Simulation summary

Within r²SCANh, a neutral Li interstitial in rock-salt RbBr (Fm-3m) (32-atom cell) is found to have a calculated largest spacing between adjacent energy levels near the Fermi level of 4.996 eV, a calculated E_LUMO − E_HOMO of 0.000 eV and a largest single-site spin moment (m_max) of 0.005 μB. Measurements on undoped RbBr (Fm-3m) find a band gap of 7.2 eV. Within DFT (PBEsol), the point defect N_S (next to 2 Cd and 2 Zn) in Cd2SSeTeZn (Pmm2) (1/4 substitution) (remark: doubtful) is found to have a net spin magnetisation per cell of 0.000 μB and a largest single-site spin moment (m_max) of 0.000 μB. the Mn-Ni compound MnNi4 (I4/mmm) was studied in MEAM (force field), where its stiffness matrix element C44 equals 100.7 GPa, its VRH Poisson's ratio equals 0.307, its longitudinal wave speed cL in a polycrystal equals 5.702 km/s, its isotropic aggregate VS equals 3.012 km/s and its elastic-constant Debye temperature TD equals 447.7 K. A (11-20)-oriented surface of SbAs (antimony arsenide) (R3m) (film 10.1 angstroms in thickness) was studied in r2SCAN meta-GGA, where its electron affinity (EA) equals 4.58 eV. Within DFT (PBE), a (10-10)-oriented surface of GaNbC2 (gallium niobium carbide) (P6_3mc) (film 14.9 angstroms in thickness) is found to have an average distance from each atom to its closest neighbor of 1.999 Å, a geometric slab thickness excluding atomic radii of 14.02 Å and a smallest interatomic separation of 1.852 Å. Within PBE+D3(BJ), AlIn3P4 (aluminum indium phosphide) (P-43m) (remark: doubtful: it includes the strain energy of another functional's geometry) is found to have a ΔE_mix vs. F-43m InP and F-43m AlP of 8.852 meV atom⁻¹. the (11-20) wurtzite indium arsenide surface (P6_3mc) (film 4.4 angstroms in thickness) was studied in PBE+D3(BJ), where its electron affinity (EA) equals 3.37 eV. When InAs (F-43m) is measured, the electron affinity is 4.9 eV (300 K). MnAs (manganese arsenide) (Pnma) was studied in DFT (PBEsol), where its DOS near EF (about ±0.2 eV) equals 0.552 states/eV per atom, its spin polarisation near the Fermi level equals -35.91 % and its largest single-site spin moment (m_max) equals 1.677 μB. When MnAs (NiAs type, P63/mmc) is measured, the ordered moment is 3.4 μB (for Mn). Bi substituting for Si in willemite-II Si3N4 (I-43d) (1 in 12) was studied in DFT (PBEsol), where its lattice constant a equals 6.588 Å, its average of the 4 shortest interatomic distances from the doping site equals 2.165 Å and its ΔV_atom/V_atom equals 6.190 %. Within DFT (PBEsol), the (001) scheelite-type zirconium silicate surface (film 7.8 angstroms in thickness) is found to have an average distance from each atom to its closest neighbor of 1.734 Å, a geometric slab thickness excluding atomic radii of 6.921 Å and a smallest interatomic separation of 1.658 Å. Within PET-OMAD-S (machine-learned potential), Al5AsInP5 (R3) is found to have a volume per atom of 21.6 Å³/atom. Within r2SCAN meta-GGA, the point defect C_N (site 1 of 2) in TaNbN (tantalum niobium nitride) (P31m) (1/9 substitution) is found to have a DOS near EF (about ±0.4 eV) of 0.341 states/eV per atom. Pb substituting for Li in LiOH (P4/nmm) (under -1% of biaxial strain in the (001) plane, 1 in 8) was studied in DFT (PBE), where its net spin magnetisation per cell equals 0.998 μB and its largest single-site spin moment (m_max) equals 0.849 μB. A neutral S vacancy in 2H-MoS2 (P63/mmc) (24-atom cell, S-rich) was studied in PET-OMat-S (machine-learned potential) (remark: doubtful: it includes the strain energy of another functional's geometry), where its E_form equals 2.83 eV. W2MoCrN4 (tungsten molybdenum chromium nitride) (Cm) was studied in HSE06 hybrid DFT, where its largest single-site spin moment (m_max) equals 2.504 μB. As5Ga2In4P (Cm) was studied in SevenNet-l3i5 (machine-learned potential), where its K0 equals 53 GPa. Within DFT (PBE), petříčekite (copper diselenide) is found to have a volume per atom of 20.0 Å³/atom. Experimentally, it has a volume of 19.43 Å³/atom (diffraction). GeHf2O8Sn (Cmm2) was studied in r²SCAN0, where its calculated largest spacing between adjacent energy levels near the Fermi level equals 5.115 eV and its calculated E_LUMO − E_HOMO equals 5.115 eV. The (010) surface of WMoO5 (Amm2) (7.5 Å film) was studied in DFT (PBEsol), where its average distance from each atom to its closest neighbor equals 1.864 Å, its geometric slab thickness excluding atomic radii equals 6.304 Å and its smallest interatomic separation equals 1.784 Å. Within DFT (PBEsol), the (001) surface of Pd (Fm-3m) (9.7 Å film) is found to have a calculated bandgap of 0.00 eV. Measurements on bulk Pd (Fm-3m) find a band gap of 0 eV (a metal, no gap). A (010)-oriented surface of CoB4 (cobalt tetraboride) (Pnnm) (film 10.6 angstroms in thickness) was studied in DFT (PBEsol), where its average distance from each atom to its closest neighbor equals 1.757 Å, its geometric slab thickness excluding atomic radii equals 9.913 Å and its smallest interatomic separation equals 1.662 Å. Within DFT (PBE), the (110) B1 tantalum carbide surface (film 7.9 angstroms in thickness) is found to have a work function Φ of 4.02 eV. Measurements on TaC (Fm-3m) find a work function of 3.93 eV (298 K). The (001) surface of HfGeO4 (I41/a) (10.6 Å film) was studied in DFT (PBEsol), where its calculated bandgap equals 3.46 eV. GeS6SrTe (P312) was studied in HSEsol, where its calculated bandgap equals 0.68 eV.